First-principles data

When SnS2 (2H polytype, hexagonal layered, P-3m1) is measured, the ionisation energy is 6.44 eV (single crystal, (001) face, 300 K, XPS valence band and secondary electron cut-off). The (001) surface of SnS2 [Fd-3m] (5.2 Å film) was studied in PBEsol, where its ionization potential equals 5.91 eV.
Within PBE, a (010)-oriented NaLiS₂ surface [C2/m] (9.2 Å slab) is found to have an ionization potential of 4.88 eV.
In the lab, the (110) surface of InSb (F-43m) shows an ionisation energy of 4.77 eV (single crystal, (110) face, 300 K, p-type, 5e14 cm-3, photoelectric emission). The (110) surface of zinc-blende InSb [F-43m] (18.2 Å film) was studied in HSEsol, where its ionization potential equals 4.93 eV.
Within rev-vdW-DF2, a 2D form of Bi₂S₃ [R3̄m] (2-layer stack) is found to have an ionization potential of 6.27 eV.
a (112̄0)-oriented YAlN₂ surface [R3m] (3.4 Å slab) was studied in LDA, where its ionization potential equals 3.55 eV.
a (101̄0)-oriented ZrSiC₂ surface [P6₃mc] (11.4 Å slab) was studied in PBEsol, where its ionization potential equals 3.11 eV.
Within LDA, a (010)-oriented InGaAlAs₃ surface [Imm2] (4.1 Å slab) is found to have an ionization potential of 5.29 eV.
Within LDA, a 2D form of WSeTe [P6₃mc] (2-layer stack) (remark: doubtful) is found to have an ionization potential of 5.58 eV.
Within MS2, a (110)-oriented B1 LiCl surface (5.4 Å slab) is found to have an ionization potential of 6.58 eV.
A (110) slab of CdTe (film thickness ~14 Å) was studied in RPBE, where its ionization potential equals 5.15 eV.
Within SCAN, a (001)-oriented Sc₃Al₂N₅ surface [Immm] (15.2 Å slab) is found to have an ionization potential of 3.17 eV.
Within vdW-DF-cx, the (100) surface of HfO2 [Pca21] (7.8 Å film) is found to have an ionization potential of 7.13 eV.
Within r2SCAN, the (001) surface of orthorhombic NaTaO3 [Pnma] (10.9 Å film) is found to have an ionization potential of 6.63 eV.
When AlN (P63mc) is measured, the ionisation energy is 9.5 eV (air-exposed epitaxial film, unchanged after sputter and anneal, synchrotron ARUPS). Within AM05, a (112̄0)-oriented AlN surface (7.8 Å slab) is found to have an ionization potential of 5.73 eV.
Experimentally, GaSe (P-6m2) has an ionisation energy of 5.4 eV (ultraviolet photoemission in ultrahigh vacuum). Within PBEsol, a 2D form of beta-GaSe [P6₃/mmc] (3-layer stack) is found to have an ionization potential of 5.34 eV.
a (112̄0)-oriented In₂GaAs₃ surface [P3m1] (8.6 Å slab) was studied in HSE06, where its ionization potential equals 5.35 eV.